First-principles data

When Al substituting for Zn (site 1 of 3) in Cd3HgZn3Te7 in R3m (1 in 9) is calculated with DFT (r2SCAN), the lattice parameter a is 4.526 Å, the c-axis lattice parameter is 77.51 Å, the ⟨dNN⟩ (dopant site, 4-fold coordination) is 2.724 Å and the relative variation of the volume per atom is 0.974 %.
When I(Cl) (site 1 of 2) in Cs2NiBrCl5 in I4mm (doped with 20% iodine) is calculated with DFT (r2SCAN), the lattice parameter a is 8.018 Å, the c-axis lattice parameter is 8.762 Å, the mean nearest-neighbor distance dNN of the dopant site is 2.682 Å and the relative variation of the volume per atom is 3.559 %.
When Pd substituting for Ge in kesterite Cu2ZnGeS4 in I-4 (1 in 4) is calculated with DFT (r2SCAN), the lattice parameter a is 5.341 Å, the c-axis lattice parameter is 10.40 Å, the ⟨dNN⟩ (dopant site, 4-fold coordination) is 2.326 Å and the relative variation of the volume per atom is 0.079 %.
When TaNiGe in Pnma is calculated with DFT (r2SCAN), the lattice parameter a is 6.259 Å, the lattice constant b is 3.748 Å, the c-axis lattice parameter is 7.148 Å, the volumetric mass density is 12.37 g/cm^3, the average nearest-neighbor distance is 2.442 Å and the minimum atomic pair distance r_min is 2.324 Å.
We ran DFT (r2SCAN) on ordered Si0.5Ge0.5 in P1 and found that its lattice parameter a is 3.925 Å, its lattice constant b is 6.785 Å and its c-axis lattice parameter is 11.77 Å.
We ran DFT-PBEsol on Dy substituting for Y in YPt2Ni3 in P6/mmm (1 in 6) and found that its lattice parameter a is 5.015 Å, its c-axis lattice parameter is 4.129 Å, its ⟨dNN⟩ (dopant site, 18-fold coordination) is 3.130 Å and its relative variation of the volume per atom is -0.001 %.
We ran DFT (r2SCAN) on Ge(P) (next to 3 Ga and 1 In) in InGa2P3 in P2 (1 of 12 replaced) and found that its lattice parameter a is 5.584 Å, its lattice constant b is 5.611 Å, its c-axis lattice parameter is 8.962 Å, its ⟨dNN⟩ (dopant site, 4-fold coordination) is 2.474 Å and its relative variation of the volume per atom is 1.059 %.
When ordered Sn0.5Ge0.5 in P21 is calculated with hybrid DFT (HSE06), the lattice parameter a is 6.313 Å, the lattice constant b is 6.369 Å, the c-axis lattice parameter is 7.658 Å, the volumetric mass density is 6.192 g/cm^3, the average nearest-neighbor distance is 2.586 Å and the β (conventional cell) is 90.58 °.
We ran DFT (r2SCAN) on Ag(Pt) (site 2 of 3) in platinum(II) sulfide in P42/m (1 of 16 replaced) and found that its lattice parameter a is 6.504 Å, its c-axis lattice parameter is 6.600 Å, its ⟨dNN⟩ (dopant site, 4-fold coordination) is 2.487 Å and its relative variation of the volume per atom is 1.420 %.
We ran DFT (r2SCAN) on Pb(Ga) in CaYRhGa in Amm2 (doped with 14.3% lead) and found that its lattice parameter a is 3.996 Å, its lattice constant b is 4.147 Å, its c-axis lattice parameter is 11.42 Å, its ⟨dNN⟩ (dopant site, 2-fold coordination) is 2.846 Å and its relative variation of the volume per atom is 1.742 %.
When Ca(Sn) (site 2 of 2) in tin disulfide in R-3m (1 of 12 replaced) is calculated with r2SCAN+D3(BJ), the lattice parameter a is 3.677 Å, the c-axis lattice parameter is 53.54 Å and the relative variation of the volume per atom is 0.857 %.
When F(O) (site 2 of 4) in WTi2IrO8 in Cmm2 (doped with 12.5% fluorine) is calculated with DFT (r2SCAN), the lattice parameter a is 6.820 Å, the lattice constant b is 6.667 Å, the c-axis lattice parameter is 5.787 Å, the ⟨dNN⟩ (dopant site, 3-fold coordination) is 2.173 Å and the relative variation of the volume per atom is 2.094 %.
When Ca2LaRh in Cmcm is calculated with DFT (r2SCAN), the lattice parameter a is 3.958 Å, the lattice constant b is 13.09 Å, the c-axis lattice parameter is 9.868 Å, the volumetric mass density is 4.183 g/cm^3, the average nearest-neighbor distance is 2.884 Å and the minimum atomic pair distance r_min is 2.659 Å.
We ran DFT-PBEsol on Ge(Al) in Ru2FeAl in P4/mmm (1 of 8 replaced) and found that its lattice parameter a is 4.157 Å, its c-axis lattice parameter is 2.956 Å, its ⟨dNN⟩ (dopant site, 8-fold coordination) is 2.535 Å and its relative variation of the volume per atom is 0.118 %.
We ran DFT (r2SCAN) on Hg substituting for Ga (site 1 of 3) in In3Ga3Al2P8 in Pm (1 in 6) and found that its lattice parameter a is 6.949 Å, its lattice constant b is 3.988 Å, its c-axis lattice parameter is 13.26 Å, its ⟨dNN⟩ (dopant site, 4-fold coordination) is 2.513 Å and its relative variation of the volume per atom is 1.198 %.
When Nb(In) (10-fold site) in TlSe-type indium monotelluride (1 of 16 replaced) is calculated with DFT (r2SCAN), the lattice parameter a is 8.255 Å and the c-axis lattice parameter is 7.359 Å.
When Ga substituting for Nb in NbS in P3m1 (1 in 18) is calculated with DFT (r2SCAN), the lattice parameter a is 3.307 Å, the c-axis lattice parameter is 3.337 Å, the ⟨dNN⟩ (dopant site, 6-fold coordination) is 2.577 Å and the relative variation of the volume per atom is 1.119 %.
We ran DFT (r2SCAN) on TiRhPdCu in Pmmm and found that its lattice parameter a is 3.501 Å, its lattice constant b is 3.838 Å and its c-axis lattice parameter is 4.076 Å.
In the lab, RhPSe (P213) shows a = 5.795 Å (pyrite type, 298 K, ordered) and a density of 7.26 g/cm³ (pyrite type, 298 K, ordered, X-ray density). When RhPSe in P213 is calculated with hybrid DFT (HSE06), the lattice parameter a is 5.781 Å, the volumetric mass density is 7.317 g/cm^3, the average nearest-neighbor distance is 2.310 Å and the mean Se–neighbor distance (4 nearest neighbors) is 2.435 Å.
We ran DFT (r2SCAN) on TaIr in I41/amd and found that its lattice parameter a is 3.898 Å and its c-axis lattice parameter is 8.380 Å.
When Cl(Te) (site 3 of 3) in ordered MoS0.5Se0.75Te0.75 in P1 (1 of 6 replaced) is calculated with r2SCAN+D3(BJ), the lattice parameter a is 3.335 Å, the lattice constant b is 5.775 Å, the c-axis lattice parameter is 13.77 Å, the ⟨dNN⟩ (dopant site, 3-fold coordination) is 2.533 Å and the relative variation of the volume per atom is -1.368 %.
We ran hybrid DFT (HSE06) on BaHfAs2O8 in P-3 and found that its lattice parameter a is 5.371 Å and its c-axis lattice parameter is 7.660 Å.
When NiIn5 in I4/mcm is calculated with DFT (r2SCAN), the lattice parameter a is 7.005 Å and the c-axis lattice parameter is 10.84 Å.
When MgBe2N2 (P-3m1) is measured, a = 2.955, c = 5.088 Å (diffraction). We ran hybrid DFT (HSE06) on MgBe2N2 in P-3m1 and found that its lattice parameter a is 2.931 Å, its c-axis lattice parameter is 5.051 Å, its volumetric mass density is 3.108 g/cm^3, its average nearest-neighbor distance is 1.846 Å and its minimum atomic pair distance r_min is 1.758 Å.